crystal  symmetry  system  method  remark  result  experimental value
AgNCO  Cmcm  -  rVV10  doubtful  lattice constant a 3.726 Å  a = 3.88, b = 10.752, c = 5.804 Å (crystal structure redetermination, on the paper's own axes)
GdOs2Si2  I4/mmm  -  PBEsol  -  lattice constant a 4.128 Å; lattice constant c 9.710 Å; density 11.92 g/cm³; mean distance to the nearest neighbour 2.540 Å; shortest distance between two atoms 2.382 Å  -
rhombohedral BaTiO3  -  Na on the Ba site, 1 out of 9  r²SCAN  -  lattice constant a 5.658 Å; lattice constant c 6.962 Å; mean distance from the doped site to its 12 nearest neighbours 2.839 Å; change in volume per atom -1.217 %  -
Ag2CdSiS2Se2  C2  As substituting for Se, 1 in 8  r²SCAN  -  lattice constant a 13.06 Å; lattice constant b 5.669 Å; lattice constant c 5.681 Å; mean distance from the doped site to its nearest neighbour 2.329 Å; change in volume per atom -0.257 %  -
LiO  P42/mnm  Mg substituting for Li, 1 in 16  HSE06  -  lattice constant a 4.777 Å; lattice constant c 3.439 Å; mean distance from the doped site to its 4 nearest neighbours 1.956 Å; change in volume per atom 1.230 %  -
BaZn2Sb2  P4/nmm  -  r²SCAN  -  lattice constant a 5.111 Å; lattice constant c 10.17 Å; density 6.395 g/cm³; mean distance to the nearest neighbour 2.930 Å; shortest distance between two atoms 2.709 Å  -
Ca3Al2O6  I4/mmm  S on the O site (next to 1 Al), 1 out of 30  r²SCAN  -  lattice constant a 3.667 Å; lattice constant c 19.21 Å; mean distance from the doped site to its nearest neighbour 2.197 Å; change in volume per atom 2.363 %  -
CuInTe2  I-42d  Si substituting for Cu, 1 in 8  r²SCAN  -  lattice constant a 6.294 Å; lattice constant c 12.65 Å; mean distance from the doped site to its 4 nearest neighbours 2.848 Å; change in volume per atom 3.271 %  -
Mn3FeB4  Pm  -  r²SCAN  -  lattice constant a 4.091 Å; lattice constant b 2.943 Å; lattice constant c 5.494 Å; density 6.625 g/cm³; mean distance to the nearest neighbour 1.973 Å; β of the conventional cell 90.03 °  -
trigonal SbI3  -  Se on the I site, 1 out of 24  r2SCAN+D3(BJ)  -  lattice constant a 7.391 Å; lattice constant c 20.77 Å; mean distance from the doped site to its 2 nearest neighbours 2.610 Å; change in volume per atom -1.860 %  -
BaZn3Al4  P4/mmm  Si on the Al site, 1 out of 16  r²SCAN  -  lattice constant a 4.383 Å; lattice constant c 8.388 Å; mean distance from the doped site to its 9 nearest neighbours 2.858 Å; change in volume per atom -0.328 %  -
Mg2Pb2S3Se  Pm  Sb substituting for S (site 3 of 3), 1 in 12  r²SCAN  -  lattice constant a 6.941 Å; lattice constant b 3.998 Å; lattice constant c 7.082 Å; mean distance from the doped site to its 3 nearest neighbours 2.835 Å; change in volume per atom 1.917 %  -
ordered W0.4Mo0.6Se2  -  S on the Se site (site 2 of 5) in a sheet, 1 out of 20  HSE06  -  lattice constant a 3.278 Å; lattice constant b 28.38 Å; height between the outermost atoms 3.380 Å; mean distance from the doped site to its 3 nearest neighbours 2.391 Å; change in area per atom -0.421 %  -
Al4NP3  Amm2  -  r²SCAN  -  lattice constant a 3.675 Å; lattice constant b 7.392 Å; lattice constant c 10.37 Å  -
La2CuGa4Al3  C222  Fe on the Al site (5-fold site), 1 out of 9  r²SCAN  -  lattice constant a 6.097 Å; lattice constant b 6.091 Å; lattice constant c 10.62 Å; mean distance from the doped site to its 5 nearest neighbours 2.450 Å; change in volume per atom -0.893 %  -
Hf2TaIr  P4/mmm  Ni on the Ir site, 1 out of 8  r²SCAN  -  lattice constant a 3.258 Å; lattice constant c 6.960 Å; mean distance from the doped site to its 8 nearest neighbours 2.802 Å; change in volume per atom -0.408 %  -